Within PBEsol, SrMgPtGe2 in #119 ((001)-plane biaxial strain: +2.25%) is found to have a computed band gap of 0.0 eV. Sc3TaO7 in #20 was studied in HSE06, where its volume per atom equals 12 Å³ per atom. Zr2PbGeS6Se2 in Cm (at 3 GPa) was studied in rVV10, where its lowest Γ-point phonon frequency excluding acoustic modes (imaginary reported as negative) equals 37.96 cm⁻¹. Measurements on Ga2Al3N5 (alloy, P63mc) find a band gap of 5.0 eV (film, 10 K, band-edge photoluminescence peak). Ga2Al3N5 in Imm2 (at 10 GPa) was studied in M06-SX, where its computed direct gap E_g,dir equals 4.961 eV. Within SCAN, Sr4CdCuP2As2 in #6 is found to have a computed band gap of 0.0 eV. Ba3MgN in Pm-3m was studied in PBEsol (remark: without LO-TO splitting), where its highest Γ-point phonon frequency equals 130 cm⁻¹. Pb2AlNbO6 in #225 (+1.2% shear deformation between [001] and [110]) was studied in PBEsol (remark: without LO-TO splitting), where its highest Γ-point phonon frequency equals 804 cm⁻¹. AgCu in #123 was studied in AM05, where its volume per atom equals 14 Å³ per atom. Li2TlSbBr6 in #148 was studied in optB88-vdW, where its volume per atom equals 33 Å³ per atom. MgNiP in #139 was studied in PBEsol, where its B_0 equals 115 GPa. ScY3Ag2 in #123 was studied in WC, where its DOS within ~0.2 eV of E_F equals 1.046 states/eV per atom. Within PET-MAD-S 1.6 (machine-learned potential), In3Al2P3As2 in #44 ((001)-plane biaxial strain: +2%) is found to have an energy difference ΔE with respect to the unstrained lattice of 5.643 meV atom⁻¹ and an average of the two in-plane principal stresses (tension taken as positive) of 1.817 GPa.